Simulation summary

RhNi3Al4 (P4/mmm) by DFT-HSE06 => atomic volume 12.1 Å³/atom
Ge2STe3 (P-3m1) by r2SCAN+rVV10 => atomic volume 25.0 Å³/atom
TiMo4In (F-43m) by PET-OMat-S (machine-learned potential) => atomic volume 17.4 Å³/atom
Cu7Ag (P-6m2), -0.75% biaxial strain in the (10-10) plane by MACE-MPA-0 (machine-learned potential) => atomic volume 12.8 Å³/atom
LaMoSbO6 (P312) by DFT-PBEsol => atomic volume 14.3 Å³/atom
BaAgBi (P6_3/mmc), (11-20)-plane biaxial strain: -3% by MACE-MPA-0 (machine-learned potential) => atomic volume 32.2 Å³/atom [measured: unstrained BaAgBi (P63/mmc): volume = 32.17 Å³/atom (293 K, diffraction)]
LaAlS3 (R-3c) by DFT-PBEsol => atomic volume 19.9 Å³/atom
Gd2Cu2In (P4/mbm) by DFT-HSE06 => atomic volume 22.2 Å³/atom
Ge7C (P-43m), (111)-plane biaxial strain: -0.8% by DFT-PBEsol => atomic volume 19.6 Å³/atom
TiCo4Ge3 (I4/mmm), (001)-plane biaxial strain: -1.2% by PET-OMat-S (machine-learned potential) => atomic volume 12.4 Å³/atom
cubic Laves phase Mg2Gd by SevenNet-0 (machine-learned potential) => atomic volume 26.4 Å³/atom [measured: volume = 26.27 Å³/atom (diffraction)]
Mo2Cu3 (P4/nmm) by DFT (LDA) => atomic volume 12.6 Å³/atom
HfFe4Zr (F-43m) by DFT-PBEsol => atomic volume 13.6 Å³/atom
PtNi3Si2 (P-6m2) by MS0 => atomic volume 11.7 Å³/atom
S (P-1) by rev-vdW-DF2 => atomic volume 25.9 Å³/atom [measured: S (Fddd): volume = 25.78 Å³/atom (diffraction)]
B2SbAs (P3m1) by DFT-PBEsol => atomic volume 15.6 Å³/atom